Simulation summary

optB88-vdW run on rocksalt hafnium(III) nitride (Fm-3m), (001) surface plane, 20.4 Å slab finished: electronic DOS in a window of about ±0.2 eV centered on the Fermi energy = 0.295 states/eV per atom
AM05 run on B20 nickel monosilicide (P213), (110) surface plane, 9.6 Å slab finished: electronic DOS in a window of about ±0.2 eV centered on the Fermi energy = 0.406 states/eV per atom
DFT-PBEsol run on ordered Hf0.5Zr0.5Si0.5Ge0.5 (Pmn21), (100) surface plane, 5.7 Å slab finished: electronic DOS in a window of about ±0.2 eV centered on the Fermi energy = 0.405 states/eV per atom
DFT (LDA) run on 3R-Nb2CS2, 2D slab, 2L finished: electronic DOS in a window of about ±0.2 eV centered on the Fermi energy = 0.324 states/eV per atom
DFT (LDA) run on Ge4Si3C (P3m1) finished: electronic DOS in a window of about ±0.2 eV centered on the Fermi energy = 0.110 states/eV per atom
DFT-r2SCAN run on CaF2-type cobalt disilicide, (111) surface plane, 15.5 Å slab finished: electronic DOS in a window of about ±0.2 eV centered on the Fermi energy = 0.436 states/eV per atom
DFT-r2SCAN run on NiPtSiGe (P21), (100) surface plane, 10.8 Å slab finished: electronic DOS in a window of about ±0.2 eV centered on the Fermi energy = 0.370 states/eV per atom
DFT (LDA) run on AgInSn (P3m1), (11-20) surface, 5.2 Å film (remark: doubtful) finished: electronic DOS in a window of about ±0.2 eV centered on the Fermi energy = 0.409 states/eV per atom
DFT-PBE run on Nb4CNS2 (P-3m1) finished: electronic DOS in a window of about ±0.2 eV centered on the Fermi energy = 0.548 states/eV per atom, G_H = 69.72 GPa, E_VRH = 186.6 GPa, C11 = 254.9 GPa, C12 = 153.9 GPa, C13 = 150.3 GPa
DFT-PBE run on ordered Cs0.5Na0.5Au (P4/mmm) finished: electronic DOS in a window of about ±0.2 eV centered on the Fermi energy = 0.079 states/eV per atom
DFT-PBEsol run on face-centered cubic gold finished: electronic DOS in a window of about ±0.2 eV centered on the Fermi energy = 0.286 states/eV per atom, mean carrier speed at the Fermi energy = 13.36 10⁵ m/s
PBE+D3(BJ) run on SnTiS2Se2 (Pm), 2D slab, 1 monolayer finished: electronic DOS in a window of about ±0.2 eV centered on the Fermi energy = 0.205 states/eV per atom
DFT-PBE run on MnSe (Fm-3m) (remark: not the ground state) finished: electronic DOS in a window of about ±0.2 eV centered on the Fermi energy = 0.522 states/eV per atom, mean carrier speed at the Fermi energy = 5.428 10⁵ m/s, spin polarization ratio near the Fermi energy = -15.53 %, largest local spin magnetic moment μ_spin = 4.338 Bohr magnetons
optB86b-vdW run on α-elemental gallium, (010) surface plane, 15.5 Å slab (remark: doubtful) finished: electronic DOS in a window of about ±0.2 eV centered on the Fermi energy = 0.510 states/eV per atom
RPBE run on fcc cobalt metal finished: electronic DOS in a window of about ±0.2 eV centered on the Fermi energy = 1.121 states/eV per atom, mean carrier speed at the Fermi energy = 3.926 10⁵ m/s, spin polarization ratio near the Fermi energy = -75.99 %, largest local spin magnetic moment μ_spin = 1.648 Bohr magnetons; vs expt.: Co (cubic close-packed (fcc), nanocrystalline, Fm-3m): ordered moment = 1.8 μB (film, 21.6 nm, for Co, 300 K, SQUID magnetometry)
DFT-r2SCAN run on vanadium molybdenum nitride VMoN2 (P-3m1) finished: electronic DOS in a window of about ±0.2 eV centered on the Fermi energy = 0.479 states/eV per atom, mean carrier speed at the Fermi energy = 4.912 10⁵ m/s